compound & symmetry & system & method & remark & result & experimental value \\
\hline
A15 IrNb$_3$ & - & - & DFT-PBE & - & longitudinal sound speed 5.63 km s⁻¹; shear wave velocity 3.01 km s⁻¹; Debye temperature (Θ$_D$) 384 K & Debye temperature = 409 K (polycrystal, calorimetric, low-temperature specific heat) \\
marcasite iron ditelluride & - & - & MS2 & - & lattice parameter a 5.194 Å; b lattice parameter 6.201 Å; c lattice constant 3.864 Å & a = 5.26 Å (ε, oP6, on the paper's own axes) \\
B$_3$Ba$_6$BiS$_{12}$ & P2$_1$/c & - & r²SCANh & - & calculated direct band gap 3.54 eV & - \\
perovskite CMgNi$_3$ & - & - & AM05 & - & net magnetic moment μ 0.0 μB/atom & - \\
neighborite (sodium magnesium fluoride) & - & - & AM05 & - & modulus of elasticity in shear (isotropic) 41.8 GPa; isotropic modulus of elasticity E 104 GPa; isotropic Poisson ratio ν 0.244; stiffness matrix element C11 129 GPa; stiffness matrix element C12 38.3 GPa; stiffness matrix element C13 45.8 GPa & shear modulus = 46.7 GPa (single crystal, Brillouin spectroscopy) \\
β-selenium tetrachloride & - & - & PBE0 & it relaxed far from the starting structure & formation energy per atom -0.3 eV atom⁻¹ & formation enthalpy = -179 kJ/mol, or -0.371 eV/atom (polycrystal, 298.15 K, solution calorimetry) \\
RuO2 & P42/mnm & - & revPBE+D3 & - & average volume per atom 11 Å³ per atom & volume = 10.45 Å³/atom (diffraction) \\
hexagonal lithium iodate & - & - & r²SCAN+D3 & of the electrons alone, at long wavelengths & refractive index n 1.88; Δn 0.129 & refractive index = 1.883 (hexagonal, at 633 nm), size of the birefringence = 0.15 (α, single crystal, approximate, no - ne) \\
rock-salt yttrium monosulfide & - & - & DFT-PBEsol & - & lattice parameter a 5.459 Å & a = 5.466 Å (NaCl type) \\
terbium iron garnet (Tb$_3$Fe$_5$O$_{12}$) & - & - & PBE+U & 4f moments left out & net magnetic moment μ 0.2 μB/atom & saturation moment per atom = 0.91 μB (garnet, saturation moment at 0 K) \\
silver iodate & Pca2$_1$ & - & revPBE+D3 & - & formation energy per atom -0.2 eV atom⁻¹ & formation enthalpy = -171 kJ/mol (at 298 K, from a thermochemical table) \\
FeAl2O4 & Fd-3m & - & revPBE+D3 & D3 may have made this false & bulk elastic modulus 193 GPa & bulk modulus = 210.3 GPa (single crystal, MHz ultrasonics) \\
wurtzite-derived beryllium silicon nitride & - & - & r²SCANh & - & modulus of elasticity in shear (isotropic) 192 GPa; isotropic modulus of elasticity E 454 GPa; isotropic Poisson ratio ν 0.186; stiffness matrix element C11 538 GPa; stiffness matrix element C12 128 GPa; stiffness matrix element C13 81.8 GPa & - \\
BSb & F-43m & on the r2SCAN structure & G0W0@HSE06 & - & calculated direct band gap 3.52 eV & - \\
PtS & P42/mmc & on the r2SCAN structure & B3LYP & - & calculated direct band gap 2.06 eV & optical gap = 1.4 eV (at an unstated temperature, by diffuse reflectance) \\
wakefieldite (yttrium orthovanadate) & - & - & rVV10 & - & lattice parameter a 7.180 Å; c lattice constant 6.354 Å & a = 7.105, c = 6.29 Å (wakefieldite) \\
chalcopyrite magnesium silicon phosphide & I$\bar{4}$2d & with r2SCAN cell and atomic positions & QSGW & - & calculated energy gap 2.6 eV & band gap = 2.03 eV (chalcopyrite) \\
C15 Co$_2$Nb & Fd$\bar{3}$m & - & PET-OMat (a learned potential that was trained on PBE), at its own relaxed structure and not DFT's & - & average volume per atom 13 Å³ per atom & volume = 12.95 Å³/atom (diffraction) \\
WCl6 & R-3 & - & HSE06, corrected for spin-orbit coupling & - & formation energy per atom -0.9 eV atom⁻¹ & formation enthalpy = -602.5 kJ/mol (298 K) \\
Cu$_2$O$_5$S$_2$Sc$_2$Sr$_3$ & I4/mmm & - & r²SCAN+D3 & - & calculated energy gap 2.4 eV & band gap = 3.1 eV \\
strontium nitrate & Pa$\bar{3}$ & - & rVV10 & - & stiffness matrix element C33 48.7 GPa; stiffness matrix element C44 19.2 GPa; stiffness matrix element C66 19.2 GPa & C44 = 14.6 GPa (single crystal, 293 K, ultrasonic) \\
δ-Y2S3 & P21/m & - & r²SCANh & - & lattice parameter a 10.195 Å; b lattice parameter 4.032 Å; c lattice constant 17.628 Å; unit cell parameter beta 98.64 deg & - \\
orthorhombic FeLuO$_3$ & Pnma & - & DFT-r2SCAN & - & calculated energy gap 1.7 eV & optical gap = 2.06 eV (taking the gap as direct, at an unstated temperature, from a Tauc plot of absorbance, on a powder) \\
rock-salt ytterbium monosulfide & Fm$\bar{3}$m & - & r²SCANh & - & calculated direct band gap 0.25 eV & - \\
cubic double perovskite barium magnesium tungstate & - & - & LAK & - & formation energy per atom -3.0 eV atom⁻¹ & - \\
CrB-type yttrium monosilicide & Cmcm & - & DFT-HSE06 & - & average volume per atom 22 Å³ per atom & - \\
cesium palladium selenide (Cs$_2$PdSe$_8$) & I4$_1$/acd & - & revPBE & - & formation energy per atom -0.5 eV atom⁻¹ & - \\
NaP$_2$S$_6$Yb & P$\bar{1}$ & - & PBE+D3 & - & net magnetic moment μ 0.1 μB/atom & - \\
alpha-copper(I) thiocyanate & - & - & r²SCAN-L & - & lattice parameter a 6.589 Å; b lattice parameter 11.004 Å; c lattice constant 7.186 Å & a = 6.662, b = 10.994, c = 7.224 Å (diffraction, on the paper's own axes) \\
double perovskite strontium yttrium niobate & - & - & r²SCAN0 & - & ε(0) 28 & static permittivity = 32 (ceramic, microwave frequency) \\
orthoferrite SmFeO3 & Pnma & - & HSE06+D3 & 4f moments left out & site-resolved spin magnetic moment of Fe 3.96 μB & ordered moment = 3.692 μB (single crystal, for Fe, single-crystal neutron diffraction at 300 K) \\
sodium trititanate & P2$_1$/m & - & DFT-HSE06 & - & average volume per atom 12 Å³ per atom & volume = 12.16 Å³/atom (diffraction) \\